compound  space group  system  method  remark  result  experimental value
TiSi2C3  P3m1  -3% uniaxial strain along [0001]  evGW0@r²SCAN  -  calculated direct gap Eg,dir 1.950 eV  -
Sc7GaN8  Cmmm  -  LDA  -  calculated direct gap Eg,dir 0.156 eV  -
ZnHg2Sn2S5  R3m, No. 160  -  HSE06  -  calculated direct gap Eg,dir 0.932 eV; hole effective mass mh* harmonically averaged over directions 0.332 m_0  -
Cs2B2ZrO6  R-3m, No. 166  -  TASK  -  calculated direct gap Eg,dir 5.024 eV  -
GaInPAs  R3m, No. 160  -  MS-B86bl  doubtful: the gap is so narrow that the bands may be crossed or inverted  calculated direct gap Eg,dir 0.136 eV  -
Si5Sn  P3m1, No. 156  -  HSE06  -  calculated direct gap Eg,dir 1.012 eV; hole effective mass mh* harmonically averaged over directions 0.197 m_0; isotropic shear modulus μ (Hill approximation) 57.52 GPa; isotropic Young's modulus in the Voigt–Reuss–Hill (VRH) scheme 140.5 GPa; C11 166.1 GPa; C12 45.04 GPa  -
AlN  Fm-3m  -3% biaxial strain in the (110) plane, other dimensions held  HSE06  -  calculated direct gap Eg,dir 7.993 eV  AlN (F-43m): smallest direct gap 5.93 eV (film, spectroscopic ellipsometry)
Bi2GaInMg4N8  Pm, No. 6  -  HSE06  -  calculated direct gap Eg,dir 1.428 eV  -
WCl6  R-3, No. 148  P = 4 GPa  revM11  -  calculated direct gap Eg,dir 7.213 eV  -
MoSi2-type Al2Fe  I4/mmm, No. 139  -  HSE06  -  calculated direct gap Eg,dir 1.695 eV  -
NaRbAsH  P3m1, No. 156  with the lattice vectors of CsNaAsH  HSE06  -  calculated direct gap Eg,dir 1.408 eV  -
Ga2InB2As5  R3m, No. 160  -  HISS+SOC  -  calculated direct gap Eg,dir 0.434 eV; hole effective mass mh* harmonically averaged over directions 0.188 m_0  -